Cu2ZnSnSe4 (I-42m) by vdW-DF2 → lattice parameter a 5.956 Å, unit-cell parameter c 11.913 Å; vs lab value: a = 5.681, c = 11.34 Å (stannite, 300 K)
zinc blende copper(I) chloride, at the r2SCAN geometry by DFT-PBEsol (remark: on the structure from r²SCAN) → optical dielectric constant 5.65; vs lab value: electronic permittivity = 3.61 (sphalerite)
Mn₄Nb₂O₉ (P3̄c1) by r2SCAN+D4 (remark: in its own antiferromagnetic order) → magnetization M 0.0 μB/atom
SnGeS₃ (P2₁/c) by r2SCAN+D3 → computed VBM–CBM gap 1.7 eV; vs lab value: band gap = 2.23 eV